CsGdGeS4 (P2_12_12_1, orthorhombic); PBE+U; magnetic moment per atom: 1.0 μ_B/atom
GaSb (gallium(III) antimonide), +3% uniaxial strain along [111]; PBEsol; ΔE vs. the undeformed cell: 6.987 meV atom⁻¹; σ (uniaxial, tension positive): 2.719 GPa
Be2LuN2Cl (P-6m2); MS2; calculated minimum vertical band gap: 1.821 eV
Cd4SSe2Te (P3m1, trigonal); r²SCAN; formation energy: -0.7 eV atom⁻¹
Nb2WMoO8 (Pmmm, orthorhombic); r²SCAN (remark: doubtful: it includes the strain energy of another functional's geometry); formation energy: -2.3 eV atom⁻¹
Sn3As4 (P6_3/m, hexagonal); PET-MAD-S 1.6 (machine-learned potential); formation energy: 0.2 eV atom⁻¹
AgInTe2 (P-4m2); PET-MAD-S 1.6 (machine-learned potential); shear modulus (VRH average): 12.32 GPa; Young's modulus E in the Hill approximation: 33.62 GPa; relative total energy (I-42d phase taken as zero): 5.47 meV atom⁻¹; ν_VRH: 0.364; longitudinal sound speed in the polycrystalline material: 3.143 km s⁻¹; transverse wave speed c_T in a polycrystalline solid: 1.453 km s⁻¹; vs measured: AgInTe2 (I-42d): longitudinal speed of sound 3.125 km/s (polycrystal, 295 K, ultrasonic pulse-echo); AgInTe2 (diamond-like, I-42d): transverse speed of sound 1.516 km/s (ceramic, ultrasonic resonance interference)
V6AsN2 (P312); PET-OMAD-S (machine-learned potential) (remark: without LO-TO splitting); maximum zone-center phonon frequency (no LO-TO splitting): 657 1/cm
MoSeTe (P-6m2), P-6m2 order with 7% unlike pairs; rev-vdW-DF2; hole effective mass (harmonic mean over directions): 0.983 mₑ; energy per atom referenced to the P-6m2-ordered phase with 0% unlike pairs: 0.137 meV atom⁻¹
VIrSi2 (Pmc21), -2% biaxial strain in the (001) plane; r²SCAN; DOS near E_F (about ±0.2 eV): 0.433 states/eV per atom; ΔE vs. the undeformed cell: 10.71 meV atom⁻¹; mean in-plane stress (negative in compression): -6.286 GPa
Sn2SiC (R3m); r2SCAN+rVV10; DOS near E_F (about ±0.2 eV): 0.410 states/eV per atom; Fermi-surface average of v_F: 7.297 10⁵ m/s
HfZrSiTa (Pm, monoclinic); r²SCAN; DOS near E_F (about ±0.2 eV): 0.842 states/eV per atom